First-principles data

MACE-MPA-0 (machine-learned potential) gives In-site Ge (next to 2 N) in In4N3As (space group Pmm2) (1 of 16 replaced) a substitution energy of 0.27 eV.

DFT (r2SCAN) gives PbGe4SeSTe3 (space group Cm) a volume of 27.2 Å³ per atom.

DFT (r2SCAN) predicts that a (110)-oriented Al4CuCo3 surface (space group P2/m) (film thickness 9.2 Å) has a mean NN distance of 2.385 angstrom, an extent of the slab's atomic coordinates along the surface normal of 8.441 angstrom and a minimum nearest-neighbour distance of 2.272 angstrom.

PBEsol+DMFT predicts that Rh6MnTa (space group P4/mmm) has a max. long-lived d moment (PM state) of 3.671 μ_B and a largest unscreened (instantaneous) d-shell local moment of 3.832 μ_B.

DFT (r2SCAN) predicts that Hf3O (space group P6_322) has a unit-cell edge length a of 5.570 angstrom and a lattice parameter c of 5.100 angstrom.

TM predicts that Zr6CuAs2 (space group P-62m) has an electronic DOS in a window of about ±0.2 eV centered on the Fermi energy of 0.904 states/eV per atom.

hybrid DFT (HSE06) predicts that a neutral As-on-In antisite defect in Ga4In3As7 (space group R3) (28-atom simulation cell, with respect to the elemental phases) (remark: doubtful: it includes the strain energy of another functional's geometry) has a defect formation enthalpy ΔH_f of 2.17 eV.

DFT-PBEsol gives a (010)-oriented Hg2SnCs2Te4 surface (space group C2/m) (film thickness 7.0 Å) an E_vac − E_CBM of 2.78 eV.

MN15-L predicts that Ag-site Li (next to 2 Ag and 10 Pt) in Ag3Pt5 (space group Cmmm) (16.7% Li doping) has an electronic DOS in a window of about ±0.4 eV centered on the Fermi energy of 0.709 states/eV per atom.

DFT (r2SCAN) predicts that Ta-site Mn (site 3 of 4) in V2Ta4C3 (space group P3m1) (1 of 16 replaced) has an electronic DOS in a window of about ±0.4 eV centered on the Fermi energy of 0.385 states/eV per atom, a spin polarization P close to the Fermi level of 6.99 % and a largest on-site spin moment of 2.800 μ_B.

PBEsol+SOC gives a (110)-oriented rutile VO2 surface (film thickness 6.4 Å) (remark: doubtful: it includes the strain energy of another functional's geometry) a γ_surf of 0.38 J/m^2.

DFT (r2SCAN) gives the (10-11) surface of Ta2MoN3 (space group P-62m) (9.7 Å film) an electronic DOS in a window of about ±0.2 eV centered on the Fermi energy of 0.327 states/eV per atom.

PBEsol+DMFT predicts that a (001)-oriented Cu6Au5Mn surface (space group Immm) (film thickness 11.8 Å) has a max. long-lived d moment (PM state) of 3.754 μ_B and a largest unscreened (instantaneous) d-shell local moment of 3.850 μ_B.

DFT (r2SCAN) gives a (010)-oriented Ni3PdCo surface (space group Cm) (film thickness 5.1 Å) a γ_surf of 2.18 J/m^2.

PBEsol+DMFT gives Os substituting for Fe in BaFe4Sb12 (space group Im-3) (1 in 8) a max. long-lived d moment (PM state) of 0.583 μ_B and a largest unscreened (instantaneous) d-shell local moment of 1.712 μ_B.

TASK gives D03 PrMg3 a calculated electronic band gap of 0.00 eV.

hybrid DFT (HSE06) predicts that S-site Se (site 3 of 4) in Ca2GeS4 (space group P2_1) (1 of 16 replaced) has a substitution energy of 0.24 eV.

PBEsol+D3(BJ) predicts that a (100)-oriented HgBaAsF surface (space group P4/nmm) (film thickness 6.7 Å) has a VBM depth below vacuum of 3.20 eV.

DFT-PBEsol gives Ga-site Ge in GaSiTe4 (space group I-4) (1 of 8 replaced) a substitution energy of 0.46 eV.

DFT (LDA) gives SrPb2SnO (space group P4/mmm) a volume of 24.4 Å³ per atom.

BLYP gives W3Nb (space group Immm) a calculated electronic band gap of 0.00 eV.

AM05 gives a neutral Sc vacancy (site 1 of 3) in Sc2S3 (space group R-3) (30-atom cell) a calculated widest gap in the density of states around E_F of 1.292 eV and a calculated HOMO-LUMO gap of 0.000 eV. Measurements on Sc2S3 (Fddd) find an optical gap of 2.53 eV (at an unstated temperature, by diffuse reflectance, on a powder).

r²SCAN+D4 gives a (010)-oriented AlIn4As3Sb2 surface (space group Cm) (film thickness 6.5 Å) a VBM depth below vacuum of 5.11 eV.

vdW-DF-cx gives Hg-site Bi in HgMg3Se4 (space group Pmn2_1) (1 of 4 replaced) a total magnetic moment per cell of 0.999 μ_B and a largest on-site spin moment of 0.500 μ_B.

DFT (r2SCAN) predicts that Bi2MgCa (space group P4/nmm) has a calculated electronic band gap of 0.00 eV.

hybrid DFT (HSE06) predicts that a neutral In-on-Pb antisite defect (site 2 of 2) in Pb2InLiO6 (space group R3) (30-atom simulation cell) (remark: doubtful: a hybrid seldom loses a moment, so this one has probably kept a false state from its start) has a calculated widest gap in the density of states around E_F of 1.386 eV, a calculated HOMO-LUMO gap of 0.000 eV, a total magnetic moment per cell of 0.000 μ_B and a largest on-site spin moment of 0.140 μ_B.

r²SCAN+SOC gives a (001)-oriented Y2Sb surface (space group P4/nmm) (film thickness 8.4 Å) a workfunction of 2.44 eV.

MS0 gives LiZrCu3Au (space group R3m) a volume of 14.6 Å³ per atom.

hybrid DFT (HSE06) predicts that a (10-10)-oriented Ni3CoNb2 surface (space group P6_3/mmc) (film thickness 12.3 Å) has a calculated electronic band gap of 0.00 eV.

SevenNet-0+D3(BJ) (machine-learned potential) predicts that In3AlZn2Si2N8 (space group C2) has a volume of 12.3 Å³ per atom.

DFT (r2SCAN) gives a neutral La interstitial in LaAu10Ag2 (space group P-1) (26-atom cell, from the pure elements) a defect formation enthalpy ΔH_f of 1.11 eV.

hybrid DFT (HSE06) predicts that a neutral Ta vacancy defect in TaK3SeTe3 (space group R3m) (32-atom simulation cell) has an average outward relaxation of the first-neighbor shell around the defect of -0.548 angstrom and a displacement d_max of the most displaced host atom of 2.436 angstrom.